DFT results

[DFT-PBEsol] Br3 Fr4 I1 (space group Cmmm): calculated band gap = 3.58 eV
[DFT-r2SCAN] Be4 Hg1 Se2 Te3 (space group R3m): lowest zone-center optical phonon frequency (negative if imaginary) = 15.16 1/cm
[DFT-r2SCAN] Cd1 In2 S1 Se2 Te1 (space group P1): me* = 0.16 m0
[PET-OMAD-S (machine-learned potential)] IrCo2Si3 (space group P4/mmm): elastic constant C44 = 78.57 GPa, ν (Hill average) = 0.397, longitudinal acoustic velocity (polycrystalline average) = 5.703 km s⁻¹, polycrystalline transverse sound velocity = 2.357 km s⁻¹, Debye temperature from elastic constants = 353.8 K
[DFT-HSE06] Fe1 Ir6 Nb1 (space group P-6m2) (remark: not the ground state): magnetic moment = 0.49 μB per atom
[DFT-PBEsol] Cs1 Na1 O3 Sn2 (space group C2): static εr = 8.2
[DFT-r2SCAN] Ca1 Mg5 N4 (space group C2): me* = 0.20 m0
[BEEF-vdW] Ge1 O8 Zr3 (space group Pmmm): lowest zone-center optical phonon frequency (negative if imaginary) = 69.29 1/cm
[DFT-PBEsol] Ga7P6As (space group R3m) (remark: without LO-TO splitting): ω_max(Γ) = 383 1/cm
[DFT-HSE06] Cu4 Se5 Te1 (space group I4/m): ΔHf = -0.02 eV/atom
[PET-OMat-S (machine-learned potential)] Al1 In5 N3 P3 (space group P3m1): compression modulus = 82 GPa
[PET-OMat-S (machine-learned potential)] Al1 B4 Mo1 (space group P6/mmm): cell volume per atom = 8.6 A^3/atom
[PET-OMAD-S (machine-learned potential)] MgZn2S3 (space group P3m1), at 2 GPa: cell volume per atom = 19.7 A^3/atom
[DFT-r2SCAN] C1 Si7 (space group P-4m2), -0.8% equibiaxial strain in (110) (remark: without LO-TO splitting): ω_max(Γ) = 593 1/cm
[DFT (LDA)] Mg3SnSe4 (space group I-42m): mean electronic dielectric constant ε∞ = 6.320, n_avg (long-wavelength limit, mean over directions) = 2.514, birefringence Δn (ne − no) = -0.104
[DFT-r2SCAN] Cs1 Cu1 Mg1 Se2 (space group Cmme): me* = 0.40 m0
[WC] Ag2 Sb1 (space group Fm-3m), lattice fixed to that of Rh2Sb: mean density of states in a window of roughly ±0.2 eV centred on EF = 0.297 states/eV per atom, average band velocity magnitude at EF = 11.35 10⁵ m/s
[DFT-PBEsol] Pb4 S1 Se2 Te1 (space group Cm): calculated band gap = 0.32 eV
[GW (G0W0 from HSE06)] C1 Cu1 N1 Se1 (space group R3m): calculated minimum direct band gap = 3.550 eV
[DFT-r2SCAN] Pd2 Pt1 Tl1 (space group C2/m): calculated band gap = 0.00 eV
[DFT-HSE06] Mg1 O2 Zn1 (space group Pmn21), -0.8% equibiaxial strain in (001): calculated minimum direct band gap = 3.506 eV [experiment: Mg1 O2 Zn1 (alloy, P63mc): band gap = 4.5 eV (film)]
[PBE0] In3 P2 Sb1 (space group I-4m2): calculated band gap = 1.21 eV
[PET-OMat-S+D3(BJ) (machine-learned potential)] KBaSb (space group F-43m): longitudinal acoustic velocity (polycrystalline average) = 2.728 km s⁻¹, polycrystalline transverse sound velocity = 1.363 km s⁻¹, Debye temperature from elastic constants = 127.5 K
[r2SCANh] CaAl2Si2-type BaCd2As2 (space group P-3m1), under 2 GPa pressure: calculated minimum direct band gap = 1.276 eV [experiment: BaCd2As2 (CaAl2Si2-type trigonal, P-3m1) at ambient pressure: band gap = 0.4 eV (ceramic, four-probe electrical resistivity versus temperature)]